First-principles data

Within DFT-LDA, trigonal MnTe2 (space group P-3m1, No. 164) (remark: doubtful) is found to have a C44 of 22.52 GPa, a MAE per atom (> 0 for easy axis) of 0.221 meV per atom, a MCA energy density (+ easy axis, − easy plane) of 1.558 MJ/m³, an orbital moment m_orb of the most strongly magnetic element of 0.073 μB and a ν (Hill average) of 0.260.

rhombohedral InGa3AsSb3 (space group R3m, No. 160) was studied in PET-OMat-S (machine-learned potential), where its C44 equals 21.90 GPa, its ν (Hill average) equals 0.266, its Vickers hardness HV from an empirical formula equals 3.620 GPa, its speed of sound (longitudinal, polycrystalline) equals 3.774 km/s, its transverse wave speed cT in a polycrystalline solid equals 2.132 km/s and its elastic Debye temperature θD equals 227.0 K.

Within PET-OMAD-S (machine-learned potential), tetragonal Sc2HfCu (space group P4/mmm, No. 123) is found to have a C44 of 53.06 GPa, a ν (Hill average) of 0.283, a speed of sound (longitudinal, polycrystalline) of 4.303 km/s, a transverse wave speed cT in a polycrystalline solid of 2.367 km/s and an elastic Debye temperature θD of 292.5 K.

Sc2RhGa3 (space group P63/mmc) was studied in PET-OMat-S (machine-learned potential), where its C44 equals 75.53 GPa, its ν (Hill average) equals 0.259, its speed of sound (longitudinal, polycrystalline) equals 5.332 km/s, its transverse wave speed cT in a polycrystalline solid equals 3.042 km/s and its elastic Debye temperature θD equals 391.5 K.

In the lab, TiO2 (P42/mnm) shows a C44 of 124 GPa, a Poisson's ratio of 0.28 (296 K, purity 99.6%, sample density 4.01 g/cm3), a longitudinal speed of sound of 9.21 km/s (rutile, isotropic polycrystalline average), a transverse speed of sound of 5.04 km/s (rutile) and a Debye temperature of 778 K (rutile, 295 K, calorimetric, specific heat). rutile TiO2 was studied in vdW-DF-cx, where its C44 equals 121.3 GPa, its ν (Hill average) equals 0.314, its speed of sound (longitudinal, polycrystalline) equals 9.173 km/s, its transverse wave speed cT in a polycrystalline solid equals 4.773 km/s and its elastic Debye temperature θD equals 727.6 K.

Within MACE-MPA-0 (machine-learned potential), AgGaSn2 (space group P4/mmm) is found to have a C44 of 13.87 GPa and a ν (Hill average) of 0.405.

Within SevenNet-0 (machine-learned potential), hexagonal ZrNb3N4 (space group P-6m2, No. 187) is found to have a C44 of 128.2 GPa, a ν (Hill average) of 0.357, a speed of sound (longitudinal, polycrystalline) of 7.415 km/s, a transverse wave speed cT in a polycrystalline solid of 3.494 km/s and an elastic Debye temperature θD of 523.2 K.

Within SevenNet-l3i5 (machine-learned potential), hexagonal IrCo2 (space group P-6m2, No. 187) (remark: not the ground state) is found to have a C44 of 76.81 GPa, a ν (Hill average) of 0.329, a speed of sound (longitudinal, polycrystalline) of 4.996 km/s, a transverse wave speed cT in a polycrystalline solid of 2.519 km/s and an elastic Debye temperature θD of 363.9 K.

tetragonal Cd4HgSe5 (space group I-4m2, No. 119) was studied in Stillinger-Weber (force field), where its C44 equals 32.61 GPa, its ν (Hill average) equals 0.273, its speed of sound (longitudinal, polycrystalline) equals 3.817 km/s, its transverse wave speed cT in a polycrystalline solid equals 2.132 km/s and its elastic Debye temperature θD equals 233.4 K.

Within MACE-MPA-0 (machine-learned potential), LaNiN (space group P42/mmc) is found to have a C44 of 26.54 GPa and a ν (Hill average) of 0.346.

tetragonal CrRu5Si4 (space group P4/mmm, No. 123) was studied in PET-OMat-S (machine-learned potential) (remark: not the ground state), where its C44 equals 97.50 GPa, its ν (Hill average) equals 0.289, its speed of sound (longitudinal, polycrystalline) equals 6.704 km/s, its transverse wave speed cT in a polycrystalline solid equals 3.653 km/s and its elastic Debye temperature θD equals 519.6 K.

Ta2NbP3 (space group R32) was studied in PET-OMAD-S (machine-learned potential), where its C44 equals 184.1 GPa, its ν (Hill average) equals 0.261, its speed of sound (longitudinal, polycrystalline) equals 5.851 km/s, its transverse wave speed cT in a polycrystalline solid equals 3.330 km/s and its elastic Debye temperature θD equals 442.2 K.

Within PET-MAD-S 1.6+D3(BJ) (machine-learned potential), K3InF4 (space group R3m) is found to have a C44 of 10.55 GPa, a maximum phonon frequency at Γ (simulation cell) of 268.2 1/cm, a ν (Hill average) of 0.426, a speed of sound (longitudinal, polycrystalline) of 3.321 km/s, a transverse wave speed cT in a polycrystalline solid of 1.192 km/s and an elastic Debye temperature θD of 150.2 K.

Within PET-OMAD-S (machine-learned potential), tetragonal Ba4SrZn5 (space group P4/mmm, No. 123) is found to have a C44 of 18.97 GPa, a ν (Hill average) of 0.217, a speed of sound (longitudinal, polycrystalline) of 3.032 km/s, a transverse wave speed cT in a polycrystalline solid of 1.823 km/s and an elastic Debye temperature θD of 190.9 K.

trigonal InAlBP3 (space group P3m1, No. 156) was studied in PET-OMAD-S (machine-learned potential), where its C44 equals 21.63 GPa, its ν (Hill average) equals 0.334, its Vickers hardness HV from an empirical formula equals 4.788 GPa, its speed of sound (longitudinal, polycrystalline) equals 5.934 km/s, its transverse wave speed cT in a polycrystalline solid equals 2.964 km/s and its elastic Debye temperature θD equals 372.1 K.

Within DFT (PBEsol), cubic Sn6SiO8 (space group F-43m, No. 216) is found to have a C44 of 27.75 GPa and a ν (Hill average) of 0.285.